r2SCAN meta-GGA predicts that MgZrRhZn (F-43m, no. 216) has an electrons per atom (filled shells, Zr 4d) of 3.5, a band centre from the Fermi level (filled shells, Zr 4d) of -2.10 eV, an electrons per atom (filled shells, Rh 4d) of 8.5, a band centre from the Fermi level (filled shells, Rh 4d) of -2.49 eV, an electrons per atom (filled shells, Zn 3d) of 9.9 and a band centre from the Fermi level (filled shells, Zn 3d) of -7.42 eV.
r2SCAN+rVV10 gives ZnIn6Sb2 (P-62m, no. 189) a states at the Fermi level per eV per atom of its element (Zn 3d) of 0.013, a states at the Fermi level per eV per atom of its element (In 5s) of 0.17, a states at the Fermi level per eV per atom of its element (In 5p) of 0.33, a states at the Fermi level per eV per atom of its element (Sb 5s) of 0.070 and a states at the Fermi level per eV per atom of its element (Sb 5p) of 0.44.
r2SCAN+rVV10 gives Ag2BiGeTe4 (I-42m, no. 121) a resistivity times mean free path along worst axis of 388 ×10⁻¹⁶ Ω m².
r2SCAN meta-GGA predicts that Cs2RbFe(CN)6 (P2_1/c, no. 14) has an electrons per atom (filled shells, Cs 5p) of 6.0, a band centre from the valence band top (filled shells, Cs 5p) of -6.91 eV, an electrons per atom (filled shells, Rb 4p) of 6.0, a band centre from the valence band top (filled shells, Rb 4p) of -8.89 eV, an electrons per atom (filled shells, Fe 3d) of 6.6 and a band centre from the valence band top (filled shells, Fe 3d) of -2.15 eV.
r2SCAN meta-GGA predicts that V2Co9Ni (P4/mmm) has a site moments (V) of -1.17 μB and a site moments (Ni) of 0.88 μB.
r2SCAN + spin-orbit coupling gives CsMgPO4·6H2O (P63mc) a valence spin splitting of 1 meV and a conduction spin splitting of 0.00 meV.
r2SCAN meta-GGA gives CeAg2TeO6 (R-3) a hole mass (in the ab plane) of 3.1 m_e and a hole mass (along c) of 4.7 m_e.
In the lab, PbZr0.6Ti0.4O3 (alloy, R3m) shows a refractive index of 2.45 (film, at 800 nm, ellipsometry). r2SCAN shifted to the HSE06 gap gives ordered PbZr0.6Ti0.4O3 (Cm, no. 8) a refractive index at long wavelengths of 2.36, an electronic permittivity of 5.55, a refractive index at 589 nm of 2.44, a birefringence at long wavelengths of 0.067, a birefringence at 589 nm of 0.081 and a Abbe number of 21.
r2SCAN+rVV10 predicts that (NH4)4Rh(NO3)Cl6 (R32, no. 155) has a mean Bader charge (Rh) of 1.02 e, a mean Bader charge (O) of -0.59 e, a mean Bader charge (N) of -0.75 e, a mean Bader charge (H) of 0.50 e and a mean Bader charge (Cl) of -0.58 e.
r2SCAN meta-GGA gives ScIrPdSn (F-43m) a states at Fermi level with spin-orbit coupling of 0.58 per eV per atom.
r2SCAN meta-GGA gives K3Gd(PO4)2 (P2_1/m, no. 11) a mean spins with what they induce (Gd) of 7 μB.
In the lab, SnNb2O6 (C2/c) shows a band gap of 2.4 eV. HSE06 hybrid DFT predicts that SnNb2O6 (R3m, no. 160) has a theoretical least direct gap of 3.17 eV, a theoretical band gap with spin-orbit coupling of 3.13 eV and a theoretical least direct gap with spin-orbit coupling of 3.15 eV.
r2SCAN meta-GGA predicts that La2ScMgO (P4/mmm, no. 123) has a states at the Fermi level of 0.99 per eV per atom.
r2SCAN+U+rVV10 gives RbCuAuCl6 (P1) a quadrupole coupling size (Cu) of 59.6 MHz and a highest NQR line (Cu) of 30.0 MHz.
HSE06 hybrid DFT gives H6Si2O (P2_12_12_1, no. 19) a theoretical band gap of 6.63 eV.
r2SCAN meta-GGA gives Zr6RuSe2 (P-62m, no. 189) a nearest neighbours (Zr–Ru) of 2.63 Å and a nearest neighbours (Zr–Se) of 2.89 Å.